Simulation summary

Calculations on Y2GaAlN4 (P3m1) (at 3 gigapascals) with PBE yield a mean atomic volume of 14.5 Å^3/atom.
Calculations on PtNiCu2 (R3m) with PBEsol yield a mean atomic volume of 12.2 Å^3/atom.
Calculations on SnCdSeTe (P4mm) with PET-OMat-S (machine-learned potential) yield a mean atomic volume of 29.0 Å^3/atom.
With PBE, we obtain for ordered InP0.5Sb0.5 (R3m) (-2.4% [1-100] uniaxial strain) a mean atomic volume of 31.0 Å^3/atom.
With PBEsol, we obtain for B4N3As (P3m1) a mean atomic volume of 7.5 Å^3/atom.
Calculations on Sc2YN3 (I4/mmm) ((001)-plane biaxial strain: -0.8%) with PBEsol yield a mean atomic volume of 12.2 Å^3/atom.
With SevenNet-l3i5 (machine-learned potential), we obtain for Fe3Li3Se4 (Cm) ((001)-plane biaxial strain: -1.5%) (remark: doubtful: it relaxed to a cell whose proportions differ from the given one's by over 8%) a mean atomic volume of 19.3 Å^3/atom.
With r2SCAN, we obtain for c-BN (+1.5% [111] uniaxial strain) a mean atomic volume of 6.0 Å^3/atom. In the lab, unstrained BN (F-43m) shows a volume of 5.91 Å³/atom (diffraction).
With PBE, we obtain for SrTm2Fe6As6 (Immm) a mean atomic volume of 16.2 Å^3/atom.
With EAM (force field), we obtain for Co2Ag2Al3 (Cm) (-1% [001] uniaxial strain) (remark: doubtful: it relaxed to a cell whose proportions differ from the given one's by over 8%) a mean atomic volume of 15.1 Å^3/atom.
With r2SCAN, we obtain for NbMo3C2N2 (Pm) a mean atomic volume of 10.5 Å^3/atom.
Calculations on MgAl (R-3m) with PBE yield a mean atomic volume of 19.7 Å^3/atom.